ZrHfRu2 (#123) / TM / formation energy from the elements: -0.7 eV per atom
La2Al3Sn (#25) / SevenNet-0 (machine-learned potential) / average volume per atom: 26 Å³/atom
VSiW (#107) / r2SCAN meta-GGA / formation energy from the elements: -0.2 eV per atom
B4N3P (Pm) / r2SCAN meta-GGA / softest optical mode frequency at q = 0 (negative if unstable): 285.7 cm⁻¹
K2PbGeBr6 (R3), at 6 GPa / DD-RSH-CAM / calculated smallest valence-to-conduction band gap at the same k-point: 3.921 eV
Cs2SeF2Cl4 (I4/mmm), +1.5% uniaxial strain along [110] / DFT (PBEsol) / energy difference ΔE with respect to the unstrained lattice: 0.250 meV per atom / uniaxial stress (tension positive): 0.189 GPa
RbLuS2 (#194), on the lattice of RbScS2 / DD-RSH-CAM+SOC / calculated bandgap energy: 3.7 eV [measured: RbLuS2 (R-3m): band gap 4.0 eV (doped, band edge in photoluminescence excitation)]
Zn2CdHgS3Se (Pm) / r2SCAN+D4 / hole conductivity effective mass (directional harmonic mean): 0.322 m_0 / enthalpy of mixing ΔH_mix from the Pm end members Cd3HgS3Se and Zn3HgS3Se: -6.000 meV per atom
CaGeS2 (#6), on the lattice of CaGeSe2 / HSE06 hybrid DFT / calculated smallest valence-to-conduction band gap at the same k-point: 1.373 eV
Co2PdPtNi8 (#12) / EAM (force field) / S-wave velocity of the polycrystalline material: 2.554 km s⁻¹ / Debye temperature ΘD from the average sound velocity: 378.4 K
Heusler MnFe2Si, +1.2% shear strain between [110] and [001] / DFT (PBEsol) / magnetization M: 0.8 μB/atom [measured: unstrained MnFe2Si (Fm-3m): saturation moment per atom 0.65 μB (magnetization)]
SrB2C2 (#140) / r2SCAN meta-GGA / average lattice thermal conductivity at 300 K: 34.64 W/(m K) / κL perpendicular to c at 300 K: 45.10 W/(m K) / phonon thermal conductivity along the c-axis at 300 K: 13.72 W/(m K) / average κL at 300 K (isotopically pure): 37.49 W/(m K)
ZrTiAs (#139), at 10 GPa / DFT (PBEsol) / N(E) within ~0.2 eV of EF: 0.524 states/eV per atom
Mo2W7 (P-3m1) / MACE-MPA-0 (machine-learned potential) / Voigt–Reuss–Hill shear modulus: 144.1 GPa / Hill-averaged Young's modulus: 380.4 GPa / elastic modulus C11: 538.6 GPa / elastic modulus C12: 253.5 GPa / elastic modulus C13: 266.2 GPa / elastic modulus C33: 529.1 GPa
HgZn2CdSSe3 (#8) / DFT-LDA / hole conductivity effective mass (directional harmonic mean): 0.126 m_0
Na5H4F (C2/m) / r2SCAN meta-GGA / hole conductivity effective mass (directional harmonic mean): 1.747 m_0